DFT results

Ag₂GeS₃ (space group Cmc2₁) | DD-r²SCANH with spin-orbit coupling | calculated band gap Eg: 1.80 eV; vs experimental value: band gap 1.98 eV (optical absorption edge)